First-principles data

cesium azide in P4/mmm, #123 | DFT (LDA) | harmonic mean of the directional hole effective masses 2.017 m_e | elastic tensor component C11 38.80 GPa | elastic tensor component C12 13.00 GPa | elastic tensor component C13 17.72 GPa | elastic tensor component C33 65.18 GPa
Ta₃Nb₂N₅ in Amm2, #38, -0.5% biaxial strain parallel to (001) | PET-OMAD-S (machine-learned potential) | cell volume per atom 10.6 A^3/atom
LiSc₂Pt in Fm-3m, #225 | DFT-r2SCAN | a 6.587 Å | D_calc 6.785 g/cm^3 | average nearest-neighbor distance 2.852 Å
TaCrCN in R3m | SCAN | mean Fermi velocity ⟨v_F⟩ 6.121 10⁵ m/s | maximum spin magnetic moment on a single atom 2.330 μB
NbZr3O8 in I4/mmm | DFT-r2SCAN | elastic tensor component C44 72.05 GPa | Poisson's ratio (Voigt–Reuss–Hill average) 0.315 | polycrystalline P-wave velocity 8.061 km s⁻¹ | transverse sound velocity v_t of the polycrystalline aggregate 4.191 km s⁻¹ | θ_D from the mean sound velocity 631.4 K
Hf₂VN₃ in P-3m1, #164 | PET-MAD-S 1.6 (machine-learned potential) | cell volume per atom 10.7 A^3/atom
SnGe₃O₈ in P2, #3, -2% [001] uniaxial strain | optB88-vdW | calculated VBM–CBM gap 1.25 eV
gadolinium oxyselenide in P-3m1, #164, +0.75% [0001] uniaxial strain | SevenNet-l3i5+D3(BJ) (machine-learned potential) | frequency of the lowest Γ-point optical mode (negative values denote imaginary frequencies) 95.08 cm⁻¹
InNaO in P4/mmm, #123, -1.5% biaxial strain parallel to (001) | PBE+SOC | calculated VBM–CBM gap 0.00 eV
Cs2PdI6 in I4/mmm, -0.5% biaxial strain in the (001) plane | DFT-PBEsol | frequency of the lowest Γ-point optical mode (negative values denote imaginary frequencies) 13.16 cm⁻¹
InAlPSb in P3m1 | MACE-MPA-0 (machine-learned potential) | G_VRH 25.38 GPa | VRH Young's modulus 66.53 GPa | elastic tensor component C11 91.31 GPa | elastic tensor component C12 45.23 GPa | elastic tensor component C13 34.01 GPa | elastic tensor component C33 118.3 GPa
B2 rhodium aluminide | DFT-PBEsol | cell volume per atom 13.1 A^3/atom
CrFeSi in P2₁/m, #11 | DFT-PBE | a 5.629 Å | b lattice parameter 3.732 Å | c-axis lattice parameter 6.763 Å | interaxial angle β in the conventional cell 90.10 deg
Ta₂Si₄C₅ in R-3m, #166, external pressure of 1.5 GPa | rVV10 | volume change -0.890 %
Ag2TaNbO6 in R-3 | HSE06@PBE | calculated VBM–CBM gap 3.52 eV
1T-TiTe2 in P-3m1, at 2 GPa | optB88-vdW | cell volume per atom 26.7 A^3/atom; vs experiment: TiTe2 (P-3m1) at ambient pressure: volume = 26.76 Å³/atom (diffraction)
CuIn₂O₄ in Fd-3m, #227 | DFT (LDA) | magnetic moment per atom 0.14 Bohr magnetons per atom
Ba₂ZrRuO₆ in I4/mmm, #139, keeping the Sr₂ZrRuO₆ lattice | DFT-PBE | magnetic moment per atom 0.20 Bohr magnetons per atom
Al₂Ga₂SbAs₃ in Pm, #6 | PET-OMAD-S (machine-learned potential) | ΔH_f -0.30 eV per atom
CoNiGeSi in Pmm2, -0.75% uniaxial strain along [100] | DFT-PBEsol | electronic density of states near the Fermi level (within about 0.4 eV) 0.437 states/eV per atom | degree of spin polarisation around E_F -24.22 % | maximum spin magnetic moment on a single atom 0.496 μB | energy relative to the unstrained structure 0.183 meV/atom | uniaxial stress (tension positive) -0.583 GPa
SnPbCd₂Zn₄Te₈ in Pm, #6, (010) biaxial strain, ε_∥ = +2.4%, ε_⊥ = 0 | PBE+D3(BJ) | calculated lowest direct band-gap energy E_dir 1.400 eV
rock-salt aluminum nitride, -1% biaxial strain parallel to (001) | PET-MAD-S 1.6+D3(BJ) (machine-learned potential) | frequency of the lowest Γ-point optical mode (negative values denote imaginary frequencies) 429.0 cm⁻¹
hcp Ag in P63/mmc, -3% biaxial strain in the (0001) plane | DFT (LDA) | lattice strain Δd/d_0 of the (0001) planes 2.907 %
RuNiSi₃ in I4mm, #107 | PET-OMat-S (machine-learned potential) | elastic tensor component C11 141.9 GPa | elastic tensor component C12 222.2 GPa | elastic tensor component C13 107.8 GPa | elastic tensor component C33 270.2 GPa | elastic tensor component C44 40.28 GPa
Zn3InGaO6 in R3m, +3% uniaxial strain along [0001] | PET-MAD-S 1.6 (machine-learned potential) | cell volume per atom 11.9 A^3/atom
NaNbSe₂ in P6₃/mmc, #194 | DFT-PBEsol (remark: without LO-TO splitting) | highest optical phonon frequency at Γ 315 cm⁻¹
ZrMoSe₃Te in P3m1, #156, -0.8% biaxial strain parallel to (0001) | DFT-r2SCAN | electronic density of states near the Fermi level (within about 0.2 eV) 0.357 states/eV per atom
lanthanum digermanide in P6/mmm, #191 | PET-OMat-S (machine-learned potential) (remark: without LO-TO splitting) | highest optical phonon frequency at Γ 180 cm⁻¹
SbAlO₃ in P4mm, #99 | rev-vdW-DF2 | cell volume per atom 11.5 A^3/atom
SrBi₂O₆ in P-31m, #162 | DFT-PBE | calculated VBM–CBM gap 1.37 eV; vs experiment: optical gap = 2.0 eV (diffuse reflectance)
MgZnO2 in Pmc21, -1.6% uniaxial strain along [100] | DFT (LDA) (remark: doubtful) | harmonic mean of the directional hole effective masses 0.998 m_e
YCu in Pm-3m, #221 | DFT-PBE | cell volume per atom 20.8 A^3/atom